Computed values

Q: What does r2SCAN meta-GGA give for a (100) film of Cu3Sb (thickness ≈ 9 Å)?
A: The work function φ is 4.40 eV.

Task: estimate the PET-MAD-S 1.6 (machine-learned potential) result for trigonal Al2InN2P [P3m1].
Answer: bulk elastic modulus 124 GPa

Task: estimate the MACE-MPA-0 (machine-learned potential) result for monoclinic TiZrHf2O8 [P2].
Answer: heat of formation -3.53 eV/atom

Task: estimate the DFT (PBEsol) result for a (1 0 0)-oriented tetragonal WZrTe8 surface [P422] (13.0 Å slab).
Answer: density of electronic states g(E) within roughly 0.2 eV on either side of the Fermi level 0.590 states/eV per atom

Task: estimate the DFT (PBE) result for a neutral Ge interstitial (Ge_i) in triclinic Si2GeN4 [P1] (28-atom simulation cell, with respect to the elemental phases) (remark: doubtful: it includes the strain energy of another functional's geometry).
Answer: defect formation enthalpy ΔHf 4.73 eV

Task: estimate the PBE+D3 result for a sheet of hexagonal InTe [P6_3/mmc] (1L).
Answer: E_vac − E_VBM 5.42 eV

Task: estimate the HSE06@PBE result for a (11-20)-oriented trigonal AlGaInP3 surface [P3m1] (6.0 Å slab).
Answer: calculated bandgap energy 1.30 eV

Q: What does DFT (PBEsol) give for SrCa2Ga3Ge3H3 [R3] (remark: doubtful)?
A: The mean NN distance is 2.089 Å.

Q: What does HSE06@PBE give for monoclinic Zr2As3PS12 [Pm]?
A: The calculated bandgap energy is 1.91 eV.

Q: What does DFT (PBEsol) give for CsCuO2 [Cmcm]?
A: The unit cell dimension a is 5.260 Å, the cell parameter along the b axis is 11.99 Å and the c lattice constant is 5.451 Å.
Measurements on it find a = 5.22, b = 12.19, c = 5.43 Å (diffraction, on the paper's own axes).

Q: What does vdW-DF-cx give for a (0 1 0)-oriented orthorhombic Ru2PAs surface [Pmc2_1] (19.4 Å slab)?
A: The density of electronic states g(E) within roughly 0.2 eV on either side of the Fermi level is 0.533 states/eV per atom.

Task: estimate the DFT (PBE) result for a (1 0 0)-oriented tetragonal AuZr2 surface [I4/mmm] (5.0 Å slab).
Answer: mean NN distance 2.898 Å, slab thickness between the outermost nuclei 3.327 Å and minimum atomic pair distance r_min 2.879 Å